Computed values

[GGA-PBE] α-BiFeO3: volume = 12.8 Å³/atom; vs measured: volume 12.46 Å³/atom (298 K, diffraction)
[PBEsol+D3(BJ)] AgSbBr4 in P2/m, at 1 GPa: volume = 27.7 Å³/atom
[GGA-PBE] W2MoTaN4 in P3m1, -3.6% uniaxial strain along [1-100], other dimensions held: density of states within about 0.2 eV of the Fermi level = 0.301 states/eV per atom, energy relative to the unstrained cell = 28.04 meV/atom, uniaxial stress, positive in tension = -25.59 GPa
[GGA-PBE] orthorhombic NbV in Cmmm, +0.75% shear strain between [100] and [001] (remark: without LO-TO splitting): top optical phonon = 226 cm-1